Computed values

ZnCdMnNbO6 [P1]
functional: PBEsol
K0: 139 GPa

tungsten (W)
functional: vdW-DF3-opt2
K0: 313 GPa
expt.: bulk modulus 323 GPa

BiInSb2Te6 [Pm]
functional: SevenNet-0+D3(BJ) (machine-learned potential)
K0: 41 GPa

Rb8Na4Bi3As [Imm2]
functional: r2SCAN
K0: 13 GPa

LaAlGe2 [Cmcm]
functional: PBEsol
K0: 73 GPa

titanium iridium germanide Ti2IrGe2 [C2/m]
functional: PET-OMat-S (machine-learned potential)
K0: 145 GPa

Si3GeC2 [Cmc2_1]
functional: r2SCAN
K0: 159 GPa

yttrium scandium indium nitride YScIn2N4 [I-4m2]
functional: PET-OMAD-S (machine-learned potential)
K0: 167 GPa

MgCu2GeSe4 [I-42m]
functional: PBEsol
K0: 64 GPa

SnGe2SiSeS7 [P1]
functional: r2SCAN
K0: 22 GPa

β-magnesium pyrophosphate [C2/m]
functional: r2SCAN
K0: 133 GPa

cesium chromium selenide CsCrSe2 [R3m]
functional: PET-OMat-S (machine-learned potential)
K0: 41 GPa

YAlO2S [P4mm]
functional: MACE-MPA-0 (machine-learned potential)
K0: 125 GPa

Li2BaAs2 [I4/mmm]
functional: vdW-DF-cx
K0: 41 GPa

CaAsP2 [P-1]
functional: PBEsol
K0: 54 GPa

Pd-Pt-Cu-Al compound PdPt3Cu2Al2 [Fmm2]
functional: PET-OMAD-S (machine-learned potential)
K0: 193 GPa

BaZnSe2 [P42/m]
functional: PBEsol
K0: 27 GPa

lead ruthenium oxide PbRu2O6 [P-31m]
functional: PBEsol
K0: 96 GPa

cesium sodium scandium hydride Cs2NaScH6 [Fm-3m]
functional: PET-MAD-S 1.6 (machine-learned potential)
K0: 20 GPa

Zn4Cu3Ag [R-3m]
functional: SevenNet-0 (machine-learned potential)
K0: 100 GPa

Fe-Pt-Pd-Ni compound Fe5PtPdNi3 [P4mm]
functional: PBEsol
K0: 215 GPa

Ru-In-Pb compound Ru2In3Pb [Fmmm]
functional: PET-OMAD-S (machine-learned potential)
K0: 103 GPa

PdAg4Zn5 [P4/mmm]
functional: MACE-MPA-0 (machine-learned potential)
K0: 89 GPa

indium aluminum arsenide InAl5As6 [C2]
functional: PBEsol
K0: 69 GPa